Computed values

Compound & Symmetry & System & Theory & Remark & Result & observed \\
\hline
barium manganese antimonide BaMnSb₂ & I4/mmm, no. 139 & - & PET-OMat-S (machine-learned potential) & not the ground state & volume per atom 30.5 Å^3/atom & volume 31.22 Å³/atom (diffraction) \\
HfZrO4 & C2/m & -1% biaxial strain in the (010) plane & PBE & - & me* 0.85 m₀ & - \\
GeSi₂ & P3̄m1, no. 164 & biaxially strained by -2% in the (0001) plane & SevenNet-0 (machine-learned potential) & without LO-TO splitting & ω_max(Γ) 402 cm⁻¹ & - \\
cubic Cs3Sb & Fm-3m & - & PBE & - & me* 0.17 m₀ & - \\
In₂PCl & P6̄m2, no. 187 & at p = 6 GPa & PBEsol0 & - & computed E_gap 0.00 eV & - \\
NdCr2Fe10 & Immm & - & PBE & - & volume per atom 12.9 Å^3/atom & - \\
Ba2ScTaO6 & P4/mmm & -1.2% biaxial strain in the (001) plane & HSE06+D3(BJ)-ATM & - & computed E_gap 2.40 eV & unstrained Ba2ScTaO6 (Fm-3m): band gap 4.66 eV (powder, diffuse reflectance) \\
lanthanum cadmium vanadium oxide La₂CdVO₆ & P2₁/c, no. 14 & - & PBE+U & - & total magnetic moment per atom 0.10 μB/atom & - \\
silver gold sulfide AgAuS & Fddd, no. 70 & biaxially strained by +2.4% in the (001) plane & PBEsol & - & longest S–X distance (X = first-shell neighbor) 2.309 Å; relative change in the (001) interplanar spacing -3.821 % & - \\
Zn3SSe2 & P-3m1 & at 3 GPa & MACE-MPA-0 (machine-learned potential) & - & volume per atom 17.7 Å^3/atom & - \\
SnGeSi2O8 & P3m1 & - & r²SCAN & - & me* 0.59 m₀ & - \\
ordered PtNiGe₀.₅Si₁.₅ & Pm, no. 6 & - & WC & - & near-Fermi-level density of states (DOS, window half-width ≈ 0.2 eV) 0.354 states/eV per atom & - \\
CoPdNi₂ intermetallic & Pmm2, no. 25 & biaxially strained by +2.4% in the (010) plane, cell otherwise fixed & PBEsol & - & average nearest-neighbor distance ⟨dNN⟩ 2.507 Å; minimum distance from Ni to its nearest neighbors 2.484 Å; longest Ni–X distance (X = first-shell neighbor) 2.741 Å & - \\
Ba2PdH6 & Cmce & - & PBEsol & doubtful & me* 0.39 m₀ & - \\
potassium copper fluoride KCuF₂ & P4/mmm, no. 123 & - & PBE & - & mean Fermi speed 1.562 10⁵ m/s & - \\
barium aluminum tantalum oxide Ba₂AlTaO₆ & Fm3̄m, no. 225 & - & LAK & - & formation enthalpy -3.34 eV per atom & - \\
ordered Sn₀.₅Ge₀.₅ & C2/m, no. 12 & biaxially strained by +0.75% in the (001) plane & GFN1-xTB (tight binding) & - & lowest q = 0 optical phonon frequency ν_opt (minus sign if imaginary) 10.04 cm⁻¹ & - \\
YRe₂SiC & Cmcm, no. 63 & +0.5% [001] uniaxial strain & SevenNet-0 (machine-learned potential) & - & E_strained − E_unstrained 0.157 meV atom⁻¹; uniaxial stress (tension positive) 0.623 GPa & - \\
ordered In₀.₅Ga₀.₂₅Sc₀.₂₅N & Cm, no. 8 & - & PBE & - & average of the 4 shortest interatomic distances from the Sc site 2.104 Å & - \\
Li₃TaSe₂Te₂ & Cmm2, no. 35 & - & PBEsol & - & a-axis lattice constant 8.642 Å; b lattice parameter 9.379 Å; c 6.379 Å; density ρ 3.950 g/cm^3; average nearest-neighbor distance ⟨dNN⟩ 2.520 Å & - \\
NiAuAg2In2 & P3m1 & - & WC & - & volume per atom 17.3 Å^3/atom & - \\
scandium indium aluminum nitride Sc₄InAlN₆ & C2/m, no. 12 & -2% [001] uniaxial strain & PBE & doubtful & ε∞ (isotropic average) 9.270; long-wavelength refractive index n∞ averaged over polarisation directions 3.045 & - \\
Cs₂SnBr₄Cl₂ & I4/mmm, no. 139 & using the Rb₂SnBr₄Cl₂ cell parameters & PBEsol & - & average nearest-neighbor distance ⟨dNN⟩ 2.800 Å; average of the 12 shortest interatomic distances from the Cs site 3.703 Å & - \\
manganese cobalt gold germanide Mn₂CoAuGe₂ & P6̄m2, no. 187 & - & MACE-MPA-0 (machine-learned potential) & not the ground state & Voigt–Reuss–Hill shear modulus 30.47 GPa; aggregate Young's modulus Y (VRH) 84.22 GPa; elastic stiffness constant C11 200.3 GPa; elastic stiffness constant C12 147.8 GPa; elastic stiffness constant C13 66.01 GPa; elastic stiffness constant C33 151.8 GPa & - \\